Computed values

Within r2SCAN, Cu15Al4Sn (space group P4/m) is found to have a mean atomic volume of 12 Å³/atom.
Within r2SCAN, cubic CO3Y4 (space group #221) is found to have a mean atomic volume of 14 Å³/atom.
Within PBEsol, tetragonal CeB4 (cerium tetraboride) (space group #127) is found to have a mean atomic volume of 10 Å³/atom. Experimentally, it has a volume of 10.62 Å³/atom (diffraction).
Rb3Au3In (space group C2/m) was studied in r2SCAN, where its mean atomic volume equals 33 Å³/atom.